First-principles data

PBEsol run on Fe2InSb [P-6m2] finished: volume = 17.4 Å³ per atom
PET-OMAD-S (machine-learned potential) run on Hg3Zn5S8 [Pm], +1% uniaxial strain along [010] finished: volume = 21.4 Å³ per atom
PBE run on HfW2TiO8 [Pmmm, No. 47], -0.8% (010) biaxial strain finished: volume = 11.5 Å³ per atom
MACE-MPA-0 (machine-learned potential) run on ZnSiO3 [Imm2, No. 44], +1.2% (100) biaxial strain finished: volume = 9.3 Å³ per atom [experimental value: unstrained ZnSiO3 (C2/c): volume 11.05 Å³/atom (diffraction)]
revPBE run on B2 CuTi [Pm-3m] finished: volume = 15.0 Å³ per atom [experimental value: CuTi (P4/mmm): volume 14.08 Å³/atom (diffraction)]
MACE-MPA-0 (machine-learned potential) run on Y2Ti2O3S3 [P-4m2] finished: volume = 17.8 Å³ per atom
PBE run on SrPbTi2O6 [Pmm2, No. 25] finished: volume = 13.9 Å³ per atom
PBEsol run on AlGaCO [R3m, No. 160], under 20 GPa finished: volume = 10.6 Å³ per atom